Calculated properties

orthorhombic CdP2 by HSE06+D3 => volume 22.4 Å³ per atom; vs expt.: volume = 23.07 Å³/atom (diffraction)
tetragonal LaZnIn3 (I4mm, no. 107) by r2SCAN => volume 25.0 Å³ per atom
trigonal Bi2Te (P-3m1, no. 164) by r2SCAN+D4 => volume 35.4 Å³ per atom
cubic PrCd3 (Fm-3m, no. 225) by r2SCAN => volume 24.2 Å³ per atom
orthorhombic NdRu2BeC (Cmcm, no. 63) by r2SCAN => volume 14.7 Å³ per atom
monoclinic AuAsI4 (C2, no. 5) by r2SCAN => volume 40.3 Å³ per atom
monoclinic Ag2IF·H2O (P21, no. 4) by r2SCAN+rVV10 => volume 15.7 Å³ per atom
tetragonal ZrNbGa6 (P4/mmm, no. 123) by PBEsol => volume 16.1 Å³ per atom
monoclinic TiVH2 (P2/m, no. 10) by r2SCAN => volume 8.7 Å³ per atom
rhombohedral Na2Ba4O4(O2) (R3m, no. 160) by r2SCAN => volume 18.4 Å³ per atom
NaAlSeS (C2/c) by r2SCAN => volume 23.1 Å³ per atom
cubic Li2BiSb (Fm-3m, no. 225) by r2SCAN => volume 22.3 Å³ per atom
tetragonal Na3Pd4P (P4/mmm, no. 123) by r2SCAN => volume 23.4 Å³ per atom
tetragonal K4Sn5 (I4mm, no. 107) by r2SCAN => volume 42.2 Å³ per atom
orthorhombic Rh2B (Pnma, no. 62) by r2SCAN => volume 11.5 Å³ per atom
tetragonal LaCu2Si2 (I4/mmm, no. 139) by r2SCAN+rVV10 => volume 16.9 Å³ per atom
tetragonal BaTb2MgO5 (I4/mcm, no. 140) by r2SCAN => volume 13.7 Å³ per atom
SiOF2 (Cmcm) by r2SCAN+rVV10 => volume 12.8 Å³ per atom
tetragonal CsAuSe2 (P4/mbm, no. 127) by r2SCAN+rVV10 => volume 31.6 Å³ per atom
monoclinic BiMnCrS4 (P2/m, no. 10) by r2SCAN+rVV10 => volume 19.9 Å³ per atom
tetragonal TiMo (I4/mmm, no. 139) by BEEF-vdW => volume 16.2 Å³ per atom
hexagonal HfTiSn (P63/mmc, no. 194) by r2SCAN => volume 20.1 Å³ per atom
tetragonal CsNi2As2 (I4/mmm, no. 139) by r2SCAN+rVV10 => volume 22.3 Å³ per atom
cubic K2TeBr6 by r2SCAN+rVV10 => volume 33.3 Å³ per atom; vs expt.: volume = 34.47 Å³/atom (diffraction)
orthorhombic Ga(NH2)F2 (Imm2, no. 44) by HSE06+D3 => volume 10.4 Å³ per atom
trigonal Li5AgBr6 (P3m1, no. 156) by r2SCAN+rVV10 => volume 25.3 Å³ per atom
tetragonal CaPtAl6 (P4/mmm, no. 123) by PBE => volume 19.6 Å³ per atom
monoclinic GaTeI (P21/c, no. 14) by r2SCAN+D4 => volume 35.6 Å³ per atom
monoclinic KCrHfS4 (P2/m, no. 10) by r2SCAN => volume 24.4 Å³ per atom
hexagonal CaPd2Zn3 (P6/mmm, no. 191) by r2SCAN => volume 17.3 Å³ per atom
AlPN2 (P-1) by r2SCAN => volume 14.4 Å³ per atom
trigonal Be10P2Se7 (P3m1, no. 156) by r2SCAN+rVV10 => volume 16.2 Å³ per atom